{"compound": "cooperite (PtS)", "method": "HSEsol", "theoretical band gap [eV]": 1.6, "lab value": "band gap = 0.64 eV (tetragonal, B17, polycrystal, thermal gap, p-type)"}
{"compound": "CdZnSe2", "space_group": "P-4m2, #115", "method": "PBE", "theoretical band gap [eV]": 0.8, "lab value": "CdZnSe2 (alloy, F-43m): band gap = 2.1 eV (experimental value quoted from Adachi's 2009 compilation)"}
{"compound": "breithauptite (NiSb)", "space_group": "P6_3/mmc, #194", "method": "PBEsol", "theoretical band gap [eV]": 0.0}
{"compound": "lime (CaO)", "method": "HSE06@PBE", "theoretical band gap [eV]": 5.6, "lab value": "band gap = 7.0 eV (NaCl type, approximate value)"}
{"compound": "stishovite (SiO2)", "system": "uniaxial strain ε = +1% along [100]", "method": "GW (G0W0@PBE)", "theoretical band gap [eV]": 8.3, "lab value": "unstrained SiO2 (P42/mnm): optical gap = 8.75 eV (single crystal, 290 K, optical absorption threshold)"}
{"compound": "rock salt RbBr", "space_group": "Fm-3m, #225", "method": "HSE06@PBE", "theoretical band gap [eV]": 5.5, "lab value": "optical gap = 6.6 eV (lowest absorption peak)"}
{"compound": "graphite (C)", "space_group": "P6_3/mmc, #194", "system": "under biaxial strain of +1% in the (0001) plane", "method": "GFN1-xTB (tight binding)", "theoretical band gap [eV]": 0.0, "lab value": "unstrained C (graphite, P63/mmc): band gap = 0.0 eV (0 K)"}
{"compound": "ScPt", "space_group": "Pm-3m, #221", "system": "fixed ScRu cell", "method": "PBE+rVV10L", "theoretical band gap [eV]": 0.0, "lab value": "unstrained ScPt (CsCl type, Pm-3m): band gap = 0 eV (a metal, no gap)"}
{"compound": "LaNi2B2C", "space_group": "I4/mmm, #139", "method": "WC", "theoretical band gap [eV]": 0.0}
{"compound": "fcc Pt", "method": "r2SCAN", "theoretical band gap [eV]": 0.0, "lab value": "band gap = 0 eV (a metal, no gap)"}
{"compound": "GaAlBAs3", "space_group": "P3m1, #156", "system": "under biaxial strain of +1% in the (11-20) plane", "method": "GW (G0W0@PBE)", "theoretical band gap [eV]": 0.8}
{"compound": "half-Heusler LiMgAs", "system": "under 5 GPa", "method": "HSE03", "theoretical band gap [eV]": 1.7}
{"compound": "InGaAs2", "space_group": "R3m, #160", "system": "fixed InGaP2 cell", "method": "r2SCAN", "theoretical band gap [eV]": 0.7, "lab value": "Ga0.5In0.5As (alloy, F-43m): band gap = 0.72 eV (polycrystal, 300 K, direct, n = 5e16 to 2.5e18 cm-3, photoconductivity)"}
{"compound": "InAlP2", "space_group": "P3m1, #156", "system": "ε_biax = +1.6% in the (0001) plane, all other strains zero", "method": "GW (G0W0@PBE)", "theoretical band gap [eV]": 2.2, "lab value": "Al0.5In0.5P (alloy, F-43m): smallest direct gap = 2.69 eV (film, 5 K)"}
{"compound": "CaSi2Ge2", "space_group": "P-3m1", "system": "on the lattice of CaAl2Ge2", "method": "revPBE+D3(BJ)", "theoretical band gap [eV]": 0.0}
{"compound": "SnWO4", "space_group": "I41md", "method": "PBE", "theoretical band gap [eV]": 0.4, "lab value": "SnWO4 (β, cubic, P213): band gap = 2.6 eV"}